Calculated properties

With r²SCAN, we obtain for tetragonal ZrTi₂CuCd₂ (I4/mmm) (in the ZrTi₂CuIn₂ lattice) (remark: without LO-TO splitting) a maximum zone-center phonon frequency (no LO-TO splitting) of 212 cm⁻¹.
With HISS, we obtain for tetragonal RaNaSF (P4/nmm) (remark: without LO-TO splitting) a maximum zone-center phonon frequency (no LO-TO splitting) of 317 cm⁻¹.
Calculations on Hg3Cd5S5Se3 (P3m1) with Stillinger-Weber (force field) (remark: without LO-TO splitting) yield a maximum zone-center phonon frequency (no LO-TO splitting) of 368 cm⁻¹.
With r²SCAN, we obtain for cubic Ca₂AlTaO₆ (Fm3̄m) (in the Sr₂AlTaO₆ lattice) (remark: without LO-TO splitting) a maximum zone-center phonon frequency (no LO-TO splitting) of 872 cm⁻¹.
With GGA-PBEsol, we obtain for tetragonal YLaRu₂Sn₂ (P4mm) (remark: without LO-TO splitting) a maximum zone-center phonon frequency (no LO-TO splitting) of 215 cm⁻¹.
With r²SCAN, we obtain for trigonal Cd₃Zn₃S₂Te₄ (P3m1) (shear strain of +3.38% between the [11̄00] and [0001] directions) (remark: without LO-TO splitting) a maximum zone-center phonon frequency (no LO-TO splitting) of 312 cm⁻¹.
With r²SCAN, we obtain for orthorhombic Ag₂TiSe₃ (Imm2) (remark: without LO-TO splitting) a maximum zone-center phonon frequency (no LO-TO splitting) of 340 cm⁻¹.
With PET-OMat-S (machine-learned potential), we obtain for monoclinic chromium diarsenide (C2/m) (+4.5% [001] uniaxial strain) (remark: without LO-TO splitting) a maximum zone-center phonon frequency (no LO-TO splitting) of 327 cm⁻¹.
With MACE-MPA-0 (machine-learned potential), we obtain for orthorhombic NiCuAl (Imma) (in the TiCuAl lattice) (remark: without LO-TO splitting) a maximum zone-center phonon frequency (no LO-TO splitting) of 425 cm⁻¹.
Calculations on Sr6STeSe4 (C2/m) (on the lattice of Ba6STeSe4) with r²SCAN (remark: without LO-TO splitting) yield a maximum zone-center phonon frequency (no LO-TO splitting) of 157 cm⁻¹.
Calculations on trigonal ScGeTe₃ (P3̄1m) (in the ScSiTe₃ lattice) with rVV10 (remark: without LO-TO splitting) yield a maximum zone-center phonon frequency (no LO-TO splitting) of 273 cm⁻¹.
Calculations on Sr3CaO4 (Pm-3m) with GGA-PBEsol (remark: without LO-TO splitting) yield a maximum zone-center phonon frequency (no LO-TO splitting) of 338 cm⁻¹.
Calculations on tetragonal In₄NAs₂Sb (I4̄) with GGA-PBEsol (remark: without LO-TO splitting) yield a maximum zone-center phonon frequency (no LO-TO splitting) of 455 cm⁻¹.
Calculations on orthorhombic silicon(IV) sulfide (Pna2₁) (+1.5% biaxial strain parallel to (001), zero out-of-plane strain) with HISS (remark: without LO-TO splitting) yield a maximum zone-center phonon frequency (no LO-TO splitting) of 597 cm⁻¹. In experiments on unstrained SiS2 (bulk chain structure of edge-sharing tetrahedra, Ibam), the highest zone-centre phonon is 630 cm⁻¹ (Raman).
With optB88-vdW, we obtain for tetragonal LaZn₃In (I4mm) (remark: without LO-TO splitting) a maximum zone-center phonon frequency (no LO-TO splitting) of 235 cm⁻¹.
With HISS, we obtain for hexagonal Zr₂N₂Se (P6₃/mmc) (+1% biaxial strain parallel to (0001), zero out-of-plane strain) (remark: without LO-TO splitting) a maximum zone-center phonon frequency (no LO-TO splitting) of 701 cm⁻¹.